Computed values

| Crystal | Space group | Method | Result | measured |
|---|---|---|---|---|
| Na2O2 | P63/mmc | r2SCAN | atomic volume 12.2 Å³/atom | Na2O2 (P-62m): volume = 12.48 Å³/atom (diffraction) |
| Rb2AgHgF6 | #139 | r2SCAN | formation energy -2.10 eV/atom | - |
| Ba2Mn2SbAs3 | Imm2 | r2SCAN | atomic volume 26.9 Å³/atom | - |
| Sc2MnGa8 | P4/mmm | r2SCAN | density 6.34 g/cm3; decomposition energy (negative if stable) 8 meV per atom; atomisation energy per atom 3.51 eV/atom; density of states at the Fermi level 0.35 per eV per atom | - |
| SnMo6Se2S6 | #148 | r2SCAN | density 5.93 g/cm3; atomisation energy per atom 4.65 eV/atom; density of states at the Fermi level 0.624 per eV per atom | - |
| Li11Mg2N5 | #160 | r2SCAN | atomic volume 9.2 Å³/atom | - |
| Y3Fe2O3(BO3)3 | #146 | r²SCAN+U | largest atomic magnetic moment 3.79 Bohr magnetons; magnetisation μ0M 0.00 T; energy of the lowest non-ferromagnetic order relative to the ferromagnetic state -154 meV per magnetic atom | - |
| KCaBi | #189 | r2SCAN | formation energy -0.78 eV/atom | - |
| AgYTe2 | #160 | HSE06 | theoretical band gap Eg 1.27 eV | - |
| LiBiS2 | #166 | HSE06 | atomic volume 21.3 Å³/atom | - |
| PbICl | P4/nmm | HSE06 | theoretical lowest direct bandgap 3.50 eV | - |
| LiMoCl4 | P2/m | r²SCAN+rVV10 | formation energy -1.53 eV/atom | - |
| Mn7Sb8 | #164 | r²SCAN+rVV10 | theoretical band gap Eg 0.00 eV | - |
| RbFeCl3 | #15 | r²SCAN+U | theoretical band gap Eg 3.04 eV | - |
| Na3Mg2MnSe6 | C2/m | r2SCAN | atomic volume 21.9 Å³/atom | - |
| NaCoGeO4 | #10 | r2SCAN | net spin moment 0.00 Bohr magnetons per atom | - |